Computed values

## MnNi3O4 (I4/mmm, no. 139)
harmonic phonons (r2SCAN+U, with PBE+U's Born charges) results
lowest q = 0 optical phonon wavenumber at the r2SCAN+U level (negative for an unstable mode): 170 cm^-1
highest Γ-point phonon frequency without LO-TO splitting (r2SCAN+U): 494 cm^-1
r2SCAN+U frequency of the lowest cell-doubling zone-boundary phonon (imaginary modes listed as negative): 122 cm^-1
largest imaginary phonon frequency (r2SCAN+U, reported as negative, 0 if none): 0 cm^-1
maximum phonon frequency ω_max calculated with r²SCAN+U: 581 cm^-1
⟨ω_ph⟩ (r2SCAN+U): 308 cm^-1

## Li2GeWO6 (C2)
r2SCAN results
total magnetic moment per atom: 0.00 Bohr magnetons per atom

## Cl2O2PtS2Tm2 (P-3m1, no. 164)
HSE06 results
remark: 4f levels left out
theoretical min. direct gap: 2.44 eV

## demicheleite-(I) (bismuth thioiodide)
HSE06 results
theoretical electronic band gap: 2.47 eV
observed: band gap = 1.59 eV